DFT results

ordered CdSe0.5Te0.5 (P3m1) by HSE06@PBE → computed energy gap 0.83 eV
TiNiAl2 (I4/mmm), (100) facet, d_slab = 6.5 Å by PBE → computed energy gap 0.00 eV
GeSi2N4 (P21/m), (010) surface, 7.4 Å film by PBE → computed energy gap 1.09 eV
reidite (zirconium silicate), (001) facet, d_slab = 5.3 Å by PBE → computed energy gap 4.05 eV [measured: bulk ZrSiO4 (I41/amd): band gap = 7.1 eV (estimate from synchrotron-excited luminescence spectra)]
ZnO (zinc oxide), thin (110)-oriented layer, thickness ≈ 9 Å by PBEsol → computed energy gap 0.00 eV
Cd4STe3 (Pm) by HSE06@PBE → computed energy gap 1.11 eV
wurtzite indium antimonide, (10-10) facet, d_slab = 12.1 Å by PBEsol+D3(BJ) → computed energy gap 0.54 eV [measured: bulk InSb (zinc blende, F-43m): band gap = 0.17 eV (300 K, FTIR transmittance)]
Li2TaNbO6 (R3) by r2SCAN → computed energy gap 3.94 eV
SnO (tin monoxide) (Pmn2_1) by optB88-vdW (remark: doubtful: it relaxed to a cell whose proportions differ from the given one's by over 8%) → computed energy gap 1.48 eV [measured: SnO (P4/nmm): band gap = 0.7 eV]
In2AlNSb2 (I-4m2), (100) facet, d_slab = 8.2 Å by PBEsol → computed energy gap 0.00 eV
L1₁-ordered PtCu, (10-10) facet, d_slab = 5.4 Å by BLYP → computed energy gap 0.00 eV
antifluorite Li2S (Fm-3m), (110) surface, 10.1 Å film by BLYP → computed energy gap 3.55 eV
β-nickel(II) sulfide, (11-20) facet, d_slab = 14.1 Å by r2SCAN → computed energy gap 0.00 eV [measured: bulk NiS (hexagonal NiAs-type, low-temperature phase, P63/mmc): band gap = 0.15 eV (single crystal, optical reflectivity)]
ordered W0.5Mo0.5S2 (Cm) by PBE → computed energy gap 0.81 eV [measured: W0.5Mo0.5S2 (alloy, P63/mmc): band gap = 1.4 eV (photoluminescence at ambient conditions)]
Na2LiN3O6 (Imm2), (010) facet, d_slab = 15.4 Å by PBE+D4 → computed energy gap 2.18 eV
ScInGa2N4 (Pm) by HSE06 → computed energy gap 2.56 eV
AlSb (aluminum antimonide) (I-4m2) by r2SCAN → computed energy gap 0.00 eV [measured: AlSb (F-43m): band gap = 1.6 eV]
rock-salt aluminum arsenide (Fm-3m), (001) facet, d_slab = 15.9 Å by PBE+D3(BJ) → computed energy gap 0.00 eV [measured: bulk AlAs (F-43m): band gap = 2.16 eV (approximate)]
ZnSe (zinc selenide), thin (110)-oriented layer, thickness ≈ 12 Å, Te substituted for the outermost Se by HSE06@PBE → computed energy gap 2.27 eV
BN (P-6m2), sheet, 3 layers by SCAN → computed energy gap 4.91 eV [measured: BN (P-6m2): optical gap = 6.15 eV (nanostructure, 1 layer, 4 K, deep-UV reflectance contrast)]
ramsdellite manganese dioxide, (001) facet, d_slab = 9.3 Å by PBEsol (remark: not the ground state) → computed energy gap 0.27 eV [measured: bulk MnO2 (pyrolusite, P42/mnm): band gap = 0.25 eV]
ordered Ge0.25Si0.75 (Pmma), (110) facet, H-terminated 6.9 Å slab by r2SCAN → computed energy gap 2.10 eV
In2Hf2O7 (C2/m) by revTPSS → computed energy gap 2.80 eV
Pb2SSe (P4mm) by HSE06 → computed energy gap 0.63 eV [measured: PbS0.5Se0.5 (alloy, Fm-3m): band gap = 0.33 eV (300 K)]